DFT results

r²SCAN+rVV10 run on SeSn2Te (R-3m) finished: formation energy = -0.35 eV per atom
r²SCAN+rVV10 run on Ba4PRh (C2/m) finished: formation energy = -0.60 eV per atom
r²SCAN+rVV10 run on Ba6P2Pd (C2/m) finished: formation energy = -0.81 eV per atom
PBE0 run on B19 MoPt finished: formation energy = -0.36 eV per atom
PBE0 run on L12 FePt3 (Pm-3m) finished: formation energy = -0.46 eV per atom; vs experiment: formation enthalpy = -82.78 kJ/mol (high-temperature direct synthesis calorimetry)
r²SCAN run on FePd14V (P4/mmm) finished: formation energy = -0.13 eV per atom
revTPSS run on IrSb3 (Im-3) finished: formation energy = -0.31 eV per atom; vs experiment: formation enthalpy = -182 kJ/mol (powder, high-temperature direct synthesis calorimetry)
MS2 run on AsSb (R3m) finished: formation energy = -0.01 eV per atom
r²SCAN run on RuSm3 (Pnma) finished: formation energy = -0.25 eV per atom
MS2 run on B3 AlSb finished: formation energy = -0.23 eV per atom; vs experiment: formation enthalpy = -50.2 kJ/mol
MS2 run on SnP2S6 (R3) finished: formation energy = -0.35 eV per atom
r²SCAN run on CuAlOTe (P4/nmm) finished: formation energy = -1.08 eV per atom
r²SCAN run on In3NiTi12 (P4/mmm) finished: formation energy = -0.16 eV per atom
r²SCAN+rVV10 run on Cl3ORb6 (R-3c) finished: formation energy = -1.70 eV per atom
r²SCAN run on Sc6AtO12 (R-3) finished: formation energy = -3.09 eV per atom
r²SCAN run on BaGaIrMg2 (P4/mmm) finished: formation energy = -0.46 eV per atom
r²SCAN+rVV10 run on Na2PaGeTe4 (P2/m) finished: formation energy = -0.85 eV per atom
r²SCAN run on Cs2F7Po (C2/c) finished: formation energy = -2.52 eV per atom
r²SCAN run on AgLi6N6U2 (P-31c) finished: formation energy = -0.91 eV per atom
r²SCAN+rVV10 run on Ba2HgPuS5 (Cc) finished: formation energy = -1.80 eV per atom
r²SCAN+rVV10 run on Br4I3K8 (C2/m) finished: formation energy = -1.69 eV per atom
r²SCAN run on Cl2F8Rb (C2/m) finished: formation energy = -1.10 eV per atom
r²SCAN0 run on Co2VGa (Fm-3m) finished: formation energy = -0.38 eV per atom; vs experiment: formation enthalpy = -113 kJ/mol, or -0.294 eV per atom (at 298 K, by direct synthesis calorimetry)
PBE0 run on L12 CrPt3 (Pm-3m) finished: formation energy = -0.34 eV per atom